First-principles data

At the DFT-r2SCAN level, RuIn₂ (I4/mcm) (cell parameters taken from RuSn₂) shows a calculated bandgap energy of 0.0 eV. At the DFT-r2SCAN level, AlSr₂NbO₆ (I4/mmm) (P4/mmm-ordered, unlike-pair fraction 100%) shows a volume per atom of 12 Å^3/atom. At the DFT-PBEsol level, Tl₃AlSn₄ (Cmmm) (remark: doubtful) shows a density of states N(E) averaged over approximately EF ± 0.2 eV of 0.404 states/eV per atom. At the DFT-r2SCAN level, Heusler FeCo₂Ge ((110)-plane biaxial strain: -2%) shows a net magnetic moment μ of 1.5 μ_B/atom. In experiments on unstrained FeCo2Ge (Fm-3m), the saturation moment per atom is 1.42 μB (polycrystal, saturation magnetisation at 5 K). At the DFT (LDA) level, BaSrZrTaO6 (P4/nmm) (remark: doubtful: it includes the strain energy of another functional's geometry) shows a formation enthalpy of -3.7 eV/atom. According to DFT-PBEsol, Ga₂Al₃AsSb₄ (Cm) (-2% [010] uniaxial strain) has a hole effective mass (harmonic mean over directions) of 0.106 m_0, an elastic strain energy of 2.998 meV/atom and a uniaxial stress (+ tensile, − compressive) of -1.718 GPa. At the DFT-r2SCAN level, LiTlO (P6₃mc) shows an orientationally averaged electronic relative permittivity εr,∞ of 6.543 and a long-wavelength refractive index n∞ averaged over polarisation directions of 2.558. According to PET-OMat-S (machine-learned potential), Ta₂MnRu (P4/mmm) has a G_Hill of 76.19 GPa, a Young's modulus (Voigt–Reuss–Hill average) of 207.0 GPa, an elastic stiffness coefficient c11 of 346.2 GPa, an elastic stiffness coefficient c12 of 175.6 GPa, an elastic stiffness coefficient c13 of 204.3 GPa and an elastic stiffness coefficient c33 of 329.6 GPa. At the MACE-MPA-0 (machine-learned potential) level, Ta₅MoCo₄ (P4/mmm) shows a compression modulus of 207 GPa. According to r²SCAN-L, Pd3InSn2 (P6/mmm) (P6/mmm order with 30% unlike pairs) (remark: doubtful: it includes the strain energy of another functional's geometry) has a total energy with respect to the P6/mmm configuration with 60% unlike-atom pairs of 25.59 meV/atom. At the PET-MAD-S 1.6 (machine-learned potential) level, C6Br3F3 (C2/c) (remark: doubtful: it includes the strain energy of another functional's geometry) shows a formation enthalpy of -0.5 eV/atom. According to MACE-MPA-0 (machine-learned potential), SnSTe (Pm) (Pm-ordered, unlike-pair fraction 43%) (remark: doubtful: it includes the strain energy of another functional's geometry) has an E − E(Aem2 ordering) of -3.061 meV/atom. At the EV93 level, TlMnBr₃ (Pm3̄m) (cell parameters taken from TlMnCl₃) shows a net magnetic moment μ of 0.0 μ_B/atom. At the DFT-HSE06 level, β-MnO2 (P42/mnm) shows a cell parameter a of 4.369 angstrom, a c-axis lattice parameter of 2.856 angstrom, a mass per unit volume of 5.296 g cm⁻³, a mean distance to the closest neighbouring atom of 1.866 angstrom, a minimum first-shell distance around Mn of 1.866 angstrom and a longest Mn–X distance (X = first-shell neighbor) of 1.887 angstrom. Measurements on it find a = 4.4, c = 2.874 Å (pyrolusite) and a density of 5 g/cm³ (pyrolusite). According to TM, D022 NbAl₃ has a R(589 nm) of 53.11 %, a real refractive index (589 nm) of 4.674, an extinction coefficient κ (λ = 589 nm) of 2.771, a real refractive index (193 nm) of 1.294 and an extinction coefficient κ (λ = 193 nm) of 3.265. According to SCAN, V₃Fe₂Pt (P3m1) (remark: doubtful) has a net magnetic moment μ of 0.4 μ_B/atom.